Calculations on Sn$_3$Ge$_5$Se$_7$Te (Pm, monoclinic) (+1.8% shear strain between [100] and [010]) with LDA (remark: doubtful: the k-points may have missed a band edge, or a crossing of bands) yield a calculated energy band gap of 0.32 eV.
With LDA, we obtain for a two-dimensional crystal of ScSbSeTe$_2$ an average two-dimensional elastic modulus E$_{2D}$ of 65.95 N/m.
When Cs2NaYF6 (Fm-3m) is measured, the highest zone-centre phonon is 468 cm⁻¹. Calculations on elpasolite cesium sodium yttrium fluoride (Fm$\bar{3}$m, cubic) with GGA-PBE (remark: without LO-TO splitting) yield an ω$_{max}$(Γ) of 448 cm-1.
Calculations on In$_2$AsP (P2$_1$/m, monoclinic) with PET-MAD-S 1.6 (machine-learned potential) yield an enthalpy of formation of -0.26 eV atom⁻¹.
Calculations on TiNbMoSi$_6$ (P2, monoclinic) (+1.2% biaxial strain in the (001) plane) with PET-OMAD-S (machine-learned potential) yield a mean atomic volume of 14.0 A^3/atom.
Calculations on In$_2$Cu (P4/mmm, tetragonal) (at 20 GPa) with SCAN (remark: doubtful) yield an average v$_F$ of 11.99 10⁵ m/s.
With MACE-MPA-0 (machine-learned potential), we obtain for Na$_2$TaNbO$_6$ (R3, rhombohedral) a Hill shear modulus of 39.88 GPa, a VRH-averaged elastic modulus E of 101.7 GPa, an elastic tensor component C$_{11}$ of 186.5 GPa, an elastic tensor component C$_{12}$ of 82.44 GPa, an elastic tensor component C$_{13}$ of 24.23 GPa and an elastic tensor component C$_{33}$ of 99.15 GPa.
With GGA-PBE, we obtain for CaTmCo$_7$ (R$\bar{3}$m, rhombohedral) an enthalpy of formation of -0.05 eV atom⁻¹.